Task: estimate the GGA-PBEsol result for hcp cadmium metal.
Answer: formation energy 0.0 eV per atom
As measured, Cd (α) has a formation enthalpy of -0.14 kcal/mol, or -0.00607 eV/atom.

Task: estimate the HSE result for KSn3As3 in Pnma.
Answer: formation energy -0.3 eV per atom

Task: estimate the r²SCAN+rVV10 result for columbite calcium metaniobate.
Answer: formation energy -3.2 eV per atom
In experiments on it, the formation enthalpy is -2664 kJ/mol (powder, 298.15 K).

Task: estimate the r²SCANh result for Hf3InN in Cmcm.
Answer: formation energy -1.0 eV per atom

Task: estimate the r²SCAN result for Zr5AgPb3 in P63/mcm.
Answer: formation energy -0.3 eV per atom

Task: estimate the r²SCAN result for YAg3Te3 in R-3.
Answer: formation energy -0.7 eV per atom

Q: What does r²SCAN give for Y2CuTe in Cmcm?
A: The formation energy is -0.9 eV per atom.

Task: estimate the r²SCAN+rVV10 result for PuNi2Si2 in I4/mmm.
Answer: formation energy -0.7 eV per atom

Task: estimate the r²SCAN result for Ti3Ge in I-4.
Answer: formation energy -0.5 eV per atom

Q: What does HSE give for trirutile magnesium antimonate?
A: The formation energy is -1.8 eV per atom.
In the lab, it shows a formation enthalpy of -1743 kJ/mol (bystromite (tetragonal), powder, 298.15 K, high-temperature oxide melt solution calorimetry).

Task: estimate the r²SCAN result for Eu3PbO in Pm-3m.
Answer: formation energy -1.7 eV per atom

Task: estimate the r²SCAN result for Hf8Ti8Pd48C in P3m1 (ISPIN = 1).
Answer: formation energy -0.7 eV per atom